## NaLiBa2Sb2 in P-62m
PET-OMat-S (machine-learned potential) results
remark: without LO-TO splitting
highest-frequency Γ mode without LO–TO splitting: 265 cm⁻¹

## Ti2CSn MAX phase in P63/mmc, +1.6% biaxial strain in the (0001) plane
DFT (r2SCAN) results
remark: without LO-TO splitting
highest-frequency Γ mode without LO–TO splitting: 585 cm⁻¹

## LiI (lithium iodide) in No. 186
DFT (PBEsol) results
remark: without LO-TO splitting
highest-frequency Γ mode without LO–TO splitting: 304 cm⁻¹
measured: LiI (Fm-3m): highest zone-centre phonon = 144 cm⁻¹ (film, far-infrared transmission)

## PbLa2TiO6 (lead lanthanum titanium oxide) in No. 148
DFT (PBE) results
remark: without LO-TO splitting
highest-frequency Γ mode without LO–TO splitting: 618 cm⁻¹

## SbGa2PAs2 in Cm
PET-OMAD-S (machine-learned potential) results
remark: without LO-TO splitting
highest-frequency Γ mode without LO–TO splitting: 342 cm⁻¹

## ScAlO3 (scandium aluminum oxide) in No. 161
PET-OMat-S (machine-learned potential) results
remark: without LO-TO splitting
highest-frequency Γ mode without LO–TO splitting: 681 cm⁻¹

## AgIn intermetallic in No. 123, -1% biaxial strain in the (100) plane
DFT (PBE) results
remark: without LO-TO splitting
highest-frequency Γ mode without LO–TO splitting: 123 cm⁻¹

## SrRh2 intermetallic in No. 227
DFT (r2SCAN) results
remark: without LO-TO splitting
highest-frequency Γ mode without LO–TO splitting: 214 cm⁻¹

## HfZrS4 (hafnium zirconium sulfide) in No. 115
DFT (PBEsol) results
remark: without LO-TO splitting
highest-frequency Γ mode without LO–TO splitting: 375 cm⁻¹

## CrVF6Cl2 in No. 225
PET-OMat-S (machine-learned potential) results
remark: without LO-TO splitting
highest-frequency Γ mode without LO–TO splitting: 484 cm⁻¹

## hexagonal NiS, +3.6% biaxial strain in the (0001) plane
DFT (r2SCAN) results
remark: without LO-TO splitting
highest-frequency Γ mode without LO–TO splitting: 282 cm⁻¹
measured: unstrained NiS (R3m): highest zone-centre phonon = 370 cm⁻¹ (Raman)

## B2 LaZn
WC results
remark: without LO-TO splitting
highest-frequency Γ mode without LO–TO splitting: 121 cm⁻¹